Calculated properties

Experimentally, unstrained RuV (Pm-3m) has a volume of 13.37 Å³/atom (diffraction). Within LAK, B2 RuV [No. 221] (uniaxially strained by +1.5% along [111]) is found to have a volume of 13.9 Å³/atom.
Within HSE06, W4AlB [I422] is found to have a volume of 13.6 Å³/atom.
Cs3Au2I [Immm] (-1% uniaxial strain along [001]) was studied in r2SCAN+SOC, where its volume equals 51.7 Å³/atom.
When MoP (P-6m2) is measured, the volume is 14.35 Å³/atom (diffraction). molybdenum phosphide (MoP) [No. 109] was studied in PBEsol, where its volume equals 14.2 Å³/atom.